Computed values

At the DFT (PBEsol) level, ScIn2Al [I-4m2] shows a formation enthalpy of -0.31 eV atom⁻¹.

According to DD-PBE0, orthorhombic BaS2 [Immm, No. 71] has a theoretical minimum direct band gap of 2.967 eV.

At the HSE06 hybrid DFT level, tetragonal Ag2BaSi2 [I4/mmm, No. 139] (-1% biaxial strain in the (110) plane) (remark: without LO-TO splitting) shows a highest Γ-point phonon frequency of 387 cm^-1.

At the PET-MAD-S 1.6 (machine-learned potential) level, AlSc2Hf [P4/mmm] shows a modulus of rigidity (Hill average) of 50.52 GPa, a modulus of elasticity (Hill average) of 122.8 GPa, an elastic tensor component C11 of 122.6 GPa, an elastic tensor component C12 of 37.20 GPa, an elastic tensor component C13 of 54.58 GPa and an elastic tensor component C33 of 108.4 GPa.

According to DFT-LDA, CuCd2GaSe4 [I-42m] (remark: doubtful: the gap is so narrow that the bands may be crossed or inverted) has a theoretical minimum direct band gap of 0.049 eV.

According to PBE0-1/3, SrB2ZrS3O3 [P1] has an average volume per atom of 16.6 Å3/atom.

According to HSE06 hybrid DFT, rhombohedral ordered Sn2.5Si0.5C [R3m, No. 160] has a formation enthalpy of 0.66 eV atom⁻¹.

According to DFT-LDA, monoclinic GeCu2O4 [C2/c, No. 15] (+2.4% uniaxial strain along [100], other dimensions held) has a maximum atom-resolved spin moment of 0.000 μ_B. Experimentally, unstrained GeCu2O4 (I41/amd) has an ordered moment of 0.89 μB (for Cu, 2 K, neutron powder diffraction).

At the DFT (PBEsol) level, cubic AlZnCuPd [F-43m, No. 216] shows a lowest zone-center optical phonon frequency (negative if imaginary) of 131.0 cm^-1.

According to DFT (PBEsol), Cd2SrBr6 [P-62m] has an average electron effective mass of 0.16 m0.

According to LAK, B3PSb2 [P3m1] (remark: doubtful: it includes the strain energy of another functional's geometry) has a formation enthalpy of 0.23 eV atom⁻¹.

According to HSE06 hybrid DFT, cubic InZn2Sr [F-43m, No. 216] (on the lattice of SrMg2In) (remark: without LO-TO splitting) has a highest Γ-point phonon frequency of 127 cm^-1.